Q: What does GGA-PBEsol give for RuIn2 (P4/mmm)?
A: The frequency of the lowest Γ-point optical mode (negative values denote imaginary frequencies) is 94.11 cm^-1, the ab-plane electron-phonon resistivity at room temperature is 5.638 uOhm cm, the c-axis electron-phonon resistivity at room temperature is 10.57 uOhm cm, the electron-phonon mass enhancement parameter λ is 0.219 and the electronic mean free path at room temperature is 18.33 nm.

Q: What does MACE-MPA-0 (machine-learned potential) give for LaNiGe2Si (I4mm)?
A: The bulk modulus K is 97 GPa.

Q: What does SevenNet-0 (machine-learned potential) give for ScMo2Al4 (I4/mmm)?
A: The atomic volume is 16.8 Å³/atom.

Task: estimate the DFT-LDA result for CsSrTlCl6 (P312) (remark: doubtful: it includes the strain energy of another functional's geometry).
Answer: E_f -1.76 eV atom⁻¹

Task: estimate the HSE03+SOC result for fluorite-type PtIn2 (+2.25% uniaxial strain along [110]).
Answer: calculated bandgap 0.00 eV

Task: estimate the GGA-PBEsol result for Li2Ga2Se3Te (C2) (+2% biaxial strain in the (010) plane, other dimensions held).
Answer: static εr 9.5

Q: What does PET-MAD-S 1.6 (machine-learned potential) give for Nb3C2 (P-3m1)?
A: The atomic volume is 13.1 Å³/atom.

Q: What does DFT-LDA give for La2NiO2 (I4/mmm)?
A: The atomic volume is 18.7 Å³/atom.

Task: estimate the optB88-vdW result for Li2BaCaAs2 (P-3m1) (on the lattice of Li2BaCaP2).
Answer: frequency of the lowest Γ-point optical mode (negative values denote imaginary frequencies) 87.52 cm^-1

Q: What does HSE give for Ca4MgZnO6 (C2/m)?
A: The GH is 65.41 GPa, the E_VRH is 168.0 GPa, the highest zone-center phonon frequency of the computed cell is 549.2 cm^-1, the ΔH_mix relative to Ca2ZnO3 (P-3m1) and Ca2MgO3 (P-3m1) is -0.313 meV per atom, the ν_VRH is 0.284 and the polycrystalline longitudinal elastic wave velocity vl is 7.458 km/s.

Task: estimate the SevenNet-0 (machine-learned potential) result for BaIr (R-3m) (at 2 GPa).
Answer: atomic volume 35.2 Å³/atom

Q: What does GGA-PBEsol give for Mg2TiNbO6 (R3)?
A: The density of states within about 0.2 eV of the Fermi energy is 0.427 states/eV per atom, the spin polarization P close to the Fermi level is 83.35 % and the largest local magnetic moment (spin contribution) is 0.395 μ_B.

Q: What does GGA-PBEsol give for Cu2HgSnS2Te2 (C2)?
A: The bulk modulus K is 61 GPa.

Task: estimate the rVV10 result for TaS2IBr (P-1).
Answer: frequency of the lowest Γ-point optical mode (negative values denote imaginary frequencies) 60.94 cm^-1

Task: estimate the DFT-LDA result for Nb3CON (Imm2) (remark: doubtful: it includes the strain energy of another functional's geometry).
Answer: E_f -1.42 eV atom⁻¹

Q: What does PET-OMat-S (machine-learned potential) give for Pb3HgSe2Te2 (P3m1) (remark: without LO-TO splitting)?
A: The ω_max(Γ) is 143 cm^-1.

Task: estimate the rev-vdW-DF2 result for AlB2N3 (Cm) (at 7.5 GPa).
Answer: frequency of the lowest Γ-point optical mode (negative values denote imaginary frequencies) 147.8 cm^-1, average lattice thermal conductivity at room temperature 160.8 W m⁻¹ K⁻¹ and average κL at room temperature (isotopically pure) 168.0 W m⁻¹ K⁻¹

Q: What does TM give for wurtzite indium monoantimonide (P6_3mc)?
A: The atomic volume is 34.4 Å³/atom.
In the lab, InSb (F-43m) shows a volume of 33.98 Å³/atom (diffraction).

Task: estimate the r²SCAN+rVV10 result for D022 VPt3.
Answer: net magnetic moment μ 0.25 μ_B/atom
In experiments on VPt3 (I4/mmm), the saturation moment per atom is 0.025 μB (4.2 K, high-field magnetization to 150 kOe).

Q: What does GGA-PBEsol give for KNaCdSnS4 (I-4)?
A: The average electronic part of the relative permittivity is 4.833, the direction-averaged n(0) is 2.199 and the double refraction (ne − no) is -0.078.

Q: What does r²SCAN+rVV10 give for LaIrNi (Imma)?
A: The density of states within about 0.2 eV of the Fermi energy is 0.647 states/eV per atom.

Q: What does GGA-PBEsol give for Sc4Ti2MgZnN2 (I4/mmm) (remark: without LO-TO splitting)?
A: The ω_max(Γ) is 546 cm^-1.

Q: What does GGA-PBEsol give for RbCd4P2Bi (R-3m)?
A: The elastic constant C33 is 48.03 GPa, the elastic constant C44 is 11.43 GPa, the ν_VRH is 0.312, the polycrystalline longitudinal elastic wave velocity vl is 3.089 km/s, the transverse acoustic velocity vT in polycrystalline form is 1.616 km/s and the elastic Debye temperature θD is 178.7 K.

Q: What does r²SCAN give for ScNi2Pb (Fm-3m)?
A: The ρ_calc is 9.791 g/cm3, the mean NN distance is 2.730 Å, the cell parameter a is 6.305 Å and the ⟨d⟩ from the Ni site to its 8 NNs is 2.730 Å.

Q: What does r²SCAN give for dinickel germanide (Ni2Ge) (P6_3/mmc) (-1% biaxial strain in the (0001) plane)?
A: The density of states within about 0.2 eV of the Fermi energy is 0.579 states/eV per atom, the strain energy is 3.397 meV per atom and the average in-plane stress (tensile positive) is -4.623 GPa.

Q: What does DFT-LDA give for BiSbF6 (Amm2)?
A: The hole effective mass (harmonic mean over directions) is 2.067 mₑ.

Q: What does r²SCAN give for MgHg2O3 (P-3m1)?
A: The ρ_calc is 10.31 g/cm3, the mean NN distance is 2.287 Å, the cell parameter a is 3.239 Å, the unit-cell parameter c is 8.388 Å and the ⟨d⟩ from the Hg site to its 6 NNs is 2.431 Å.

Q: What does HSE give for SrCaCd2Sn2 (P3m1)?
A: The calculated bandgap is 0.00 eV.

Q: What does GGA-PBEsol give for SiSeS (I2_12_12_1)?
A: The average lattice thermal conductivity at room temperature is 5.627 W m⁻¹ K⁻¹ and the average κL at room temperature (isotopically pure) is 5.802 W m⁻¹ K⁻¹.

Q: What does PET-OMAD-S (machine-learned potential) give for Ta2TiC3 (I4/mmm)?
A: The elastic constant C44 is 129.2 GPa, the ν_VRH is 0.256, the polycrystalline longitudinal elastic wave velocity vl is 6.678 km/s, the transverse acoustic velocity vT in polycrystalline form is 3.825 km/s and the elastic Debye temperature θD is 575.5 K.

Task: estimate the MS-PBEl result for Ge3Si5 (R3m).
Answer: E_f 0.02 eV atom⁻¹

Q: What does r²SCAN+rVV10 give for MoRu2 (C2/c) (on the lattice of MoNi2)?
A: The density of states within about 0.2 eV of the Fermi energy is 0.667 states/eV per atom.